Q: What does r2SCAN+rVV10 give for CsAg2TcCl8 [No. 2]?
A: The volume is 26.8 Å³ per atom.

Task: estimate the r²SCAN result for VCo2Pd [No. 166].
Answer: volume 12.3 Å³ per atom

Q: What does r²SCAN give for Ta3Rh2Pt3 [Immm]?
A: The volume is 15.6 Å³ per atom.

Q: What does r²SCAN give for Mg6Ag10In [No. 162]?
A: The volume is 18.4 Å³ per atom.

Q: What does r²SCAN give for CuTiF6 [P-1]?
A: The volume is 12.6 Å³ per atom.

Q: What does r2SCAN+rVV10 give for Cs3Ca2CuCl9 [C2/m]?
A: The volume is 28.4 Å³ per atom.

Q: What does r²SCAN give for La3Fe2In3 [No. 12]?
A: The volume is 25.9 Å³ per atom.

Task: estimate the r²SCAN result for RuPdZnSn [Pmmm].
Answer: volume 15.4 Å³ per atom

Task: estimate the r2SCAN+rVV10 result for ordered Cs0.5K0.5EuBi [No. 99].
Answer: volume 45.2 Å³ per atom

Q: What does r²SCAN give for CuGa2 [No. 225]?
A: The volume is 15.8 Å³ per atom.
Experimentally, CuGa2 (P4/mmm) has a volume of 15.59 Å³/atom (diffraction).

Task: estimate the r2SCAN+U result for Ca2ZnFeO6 [No. 148].
Answer: volume 10.8 Å³ per atom

Q: What does r²SCAN give for Hf3MoB4 [Pm]?
A: The volume is 12.1 Å³ per atom.

Q: What does r²SCAN give for BaAgAu2Zn [No. 119]?
A: The volume is 23.7 Å³ per atom.

Q: What does r²SCAN give for CeCuPH [P-3m1]?
A: The volume is 15.2 Å³ per atom.

Q: What does r²SCAN give for V2RhPt5 [No. 55]?
A: The volume is 14.6 Å³ per atom.

Q: What does r²SCAN give for Y3Fe7B2 [No. 194]?
A: The volume is 14.1 Å³ per atom.

Q: What does r2SCAN+rVV10 give for C10H8N4I4 [No. 2]?
A: The volume is 14.8 Å³ per atom.
Experiment gives it a volume of 15.73 Å³/atom (100 K, diffraction).

Task: estimate the r2SCAN+rVV10 result for Cs2NaYI6 [No. 225].
Answer: volume 44.4 Å³ per atom

Q: What does r2SCAN+rVV10 give for dicesium tin hexaiodide (Cs2SnI6) [No. 225]?
A: The volume is 43.5 Å³ per atom.
When it is measured, the volume is 43.67 Å³/atom (293 K, diffraction).

Q: What does r²SCAN give for Ba3AlGe3 [No. 44]?
A: The volume is 31.1 Å³ per atom.

Q: What does r²SCAN give for Y3Al4Si2 [No. 189]?
A: The volume is 19.8 Å³ per atom.

Q: What does r2SCAN+U give for CaAgCrCl6 [No. 163]?
A: The volume is 24.1 Å³ per atom.

Task: estimate the r2SCAN+rVV10 result for RbBaCuCl4 [No. 11].
Answer: volume 27.8 Å³ per atom

Q: What does r²SCAN give for CaIr2GaP [No. 129]?
A: The volume is 16.7 Å³ per atom.

Task: estimate the r²SCAN result for MnCo3N [No. 221].
Answer: volume 10.5 Å³ per atom

Q: What does r²SCAN give for K5Cd3F12 [No. 189]?
A: The volume is 17.0 Å³ per atom.

Q: What does r²SCAN give for LaPtAuAl2 [No. 129]?
A: The volume is 20.2 Å³ per atom.

Task: estimate the r2SCAN+rVV10 result for Na2LiNpBr6 [No. 146].
Answer: volume 29.4 Å³ per atom

Task: estimate the r²SCAN result for Ti4NiN2 [No. 63].
Answer: volume 11.8 Å³ per atom

Q: What does r²SCAN give for Na2CaSbH [P4/mmm]?
A: The volume is 21.6 Å³ per atom.

Task: estimate the r²SCAN result for Rb3Sc(PO4)2 [P-3m1].
Answer: volume 15.2 Å³ per atom

Q: What does r²SCAN give for YNb2Ir2 [No. 139]?
A: The volume is 20.5 Å³ per atom.